Computed values

* Co1 Ta1 Zn2 (#216): DFT (r2SCAN) theoretical band gap 0.00 eV
* Fe2 Mn1 O24 P6 Sb1 V1 (#146): r²SCAN+U theoretical band gap 1.67 eV
* MgTlAs (P21/m): DFT (r2SCAN) theoretical band gap 0.64 eV
* Ac1 Cl1 O4 W1 (#12): DFT (r2SCAN) theoretical band gap 4.17 eV
* Se4 Ta1 Tl3 (#217): r²SCAN+rVV10 theoretical band gap 2.44 eV
* Ge1 Ir1 Ti1 (#216): DFT (r2SCAN) theoretical band gap 0.00 eV [experiment: Ge1 Ir1 Ti1 (Pnma): band gap = 0 eV (a metal, no gap)]
* Al2 F2 O5 Sr3 (#139): hybrid DFT (HSE06) theoretical band gap 5.04 eV
* Ni3RhPt2 (C2/m): DFT (r2SCAN) theoretical band gap 0.00 eV
* Ga2 K1 O8 Sb1 Ti1 (#84): hybrid DFT (HSE06) theoretical band gap 4.05 eV
* ordered WSe1.5S0.5 (#8): hybrid DFT (HSE06) theoretical band gap 1.71 eV
* As4 Be9 Te6 Zn3 (#21): hybrid DFT (HSE06) theoretical band gap 1.45 eV
* Mg1 Pd2 Zn2 (#164): hybrid DFT (HSE06) theoretical band gap 0.00 eV
* Ca1 Cu2 O4 Ti1 (#13): DFT (r2SCAN) theoretical band gap 1.62 eV
* F6 Pb1 Zn1 (#148): hybrid DFT (HSE06) theoretical band gap 4.13 eV
* La1 N3 O7 Sr5 V2 (#4): DFT (r2SCAN) theoretical band gap 2.46 eV
* Be31 C16 Mg1 (#217): hybrid DFT (HSE06) theoretical band gap 1.86 eV
* B3 Be12 C9 Ge1 N3 Si8 (#157): hybrid DFT (HSE06) theoretical band gap 1.22 eV
* Cl1 N1 Sr2 (#166): hybrid DFT (HSE06) theoretical band gap 2.92 eV
* Pt3 Ti1 (#194): DFT (r2SCAN) theoretical band gap 0.00 eV
* Al1 C3 Re2 Ti2 (#194): DFT (r2SCAN) theoretical band gap 0.00 eV
* TlBaCaY(C2O4)4·8H2O (#5): hybrid DFT (HSE06) theoretical band gap 4.57 eV
* Na3 O4 Pt1 (#13): r²SCANh theoretical band gap 0.96 eV
* Ca7Ga16TeSe16S16 (P2): r²SCANh theoretical band gap 2.92 eV
* Cl12 Sc2 Sn3 (#6): hybrid DFT (HSE06) theoretical band gap 3.79 eV